DFT results

Task: estimate the r²SCAN result for LuBiO4 (P2/c).
Answer: cell volume per atom 12.7 Å³ per atom

Q: What does PBEsol give for hexagonal B₆MoSc₂ (No. 191)?
A: The cell volume per atom is 9.1 Å³ per atom.

Task: estimate the r²SCAN result for Tl4H3F (I4/mmm).
Answer: cell volume per atom 20.0 Å³ per atom

Task: estimate the vdW-DF-cx result for tetragonal LiNaRb₂S₂ (No. 115).
Answer: cell volume per atom 25.6 Å³ per atom

Task: estimate the vdW-DF3-opt1 result for hexagonal Ag₅La (No. 191).
Answer: cell volume per atom 20.7 Å³ per atom

Task: estimate the HSE06 result for CaSc2B2O7 (R32) (at 2 GPa).
Answer: cell volume per atom 15.2 Å³ per atom

Q: What does AM05 give for hexagonal Ag₂Rb₂SeTe (No. 187)?
A: The cell volume per atom is 31.4 Å³ per atom.

Task: estimate the PBEsol result for orthorhombic Ba₃CaTe₄ (No. 65).
Answer: cell volume per atom 39.2 Å³ per atom

Q: What does HISS give for rhombohedral IrNTi₂ (No. 166)?
A: The cell volume per atom is 12.1 Å³ per atom.

Task: estimate the Tersoff (force field) result for orthorhombic GeSi (No. 51) (at p = 1 GPa).
Answer: cell volume per atom 21.0 Å³ per atom

Task: estimate the HSE06 result for orthorhombic HgLi₂S₂Se₂Si (No. 42).
Answer: cell volume per atom 22.3 Å³ per atom

Q: What does r2SCAN+D3(BJ) give for Hg4BrCl5I2 (Fmm2)?
A: The cell volume per atom is 31.0 Å³ per atom.

Task: estimate the PET-OMat-S (machine-learned potential) result for tetragonal IrMo₇ (No. 139).
Answer: cell volume per atom 15.7 Å³ per atom

Task: estimate the GFN1-xTB (tight binding) result for tetragonal AsGa (No. 136) (+1.2% biaxial strain parallel to (001)).
Answer: cell volume per atom 25.8 Å³ per atom
In experiments on unstrained AsGa (F-43m), the volume is 22.59 Å³/atom (diffraction).

Task: estimate the PET-OMat-S+D3(BJ) (machine-learned potential) result for ScAgSe2 (R3m) (+3% uniaxial strain along [0001]).
Answer: cell volume per atom 23.2 Å³ per atom

Task: estimate the r2SCAN+SOC result for tetragonal AsCa₄Sb (No. 123).
Answer: cell volume per atom 30.8 Å³ per atom

Task: estimate the HISS result for monoclinic Bi₂La₄PSb (No. 10).
Answer: cell volume per atom 33.8 Å³ per atom

Task: estimate the r2SCAN+SOC result for BaZnGe3 (I4mm).
Answer: cell volume per atom 22.6 Å³ per atom

Q: What does r²SCAN give for tetragonal SbTiY (No. 129)?
A: The cell volume per atom is 23.3 Å³ per atom.

Q: What does MACE-MPA-0 (machine-learned potential) give for LaOsSi3 (I4mm)?
A: The cell volume per atom is 18.5 Å³ per atom.

Task: estimate the PBEsol result for rhombohedral GePd (No. 166).
Answer: cell volume per atom 17.1 Å³ per atom
In experiments on GePd (Pnma), the volume is 15.75 Å³/atom (diffraction).

Task: estimate the r²SCAN result for cubic As₄Si₃ (No. 215).
Answer: cell volume per atom 21.6 Å³ per atom

Task: estimate the HSE06 result for Sn4PbSeTe4 (R3m).
Answer: cell volume per atom 32.0 Å³ per atom

Q: What does r²SCAN give for monoclinic Al₃As₃GaP (No. 6)?
A: The cell volume per atom is 22.2 Å³ per atom.

Task: estimate the N12 result for orthorhombic Al₃AsGaSb₃ (No. 38) (at p = 4 GPa).
Answer: cell volume per atom 25.5 Å³ per atom

Q: What does rigid-ion Morse (force field) give for Sr3Sc2O6 (I4/mmm)?
A: The cell volume per atom is 15.5 Å³ per atom.

Q: What does WC give for trigonal Li₃P₂Y (No. 164)?
A: The cell volume per atom is 15.8 Å³ per atom.

Q: What does r2SCAN+D3(BJ) give for TiSn2Se6 (C2/m)?
A: The cell volume per atom is 25.1 Å³ per atom.

Task: estimate the r²SCAN result for Ac4N2Se2O (Cm).
Answer: cell volume per atom 28.9 Å³ per atom

Task: estimate the HSE06 result for rhombohedral Cd₆Te₇Zn (No. 160).
Answer: cell volume per atom 34.4 Å³ per atom

Task: estimate the r²SCAN result for Co2HfGe2 (I4/mmm).
Answer: cell volume per atom 14.2 Å³ per atom

Q: What does HSE06 give for cubic MoTaW₂ (No. 225)?
A: The cell volume per atom is 16.2 Å³ per atom.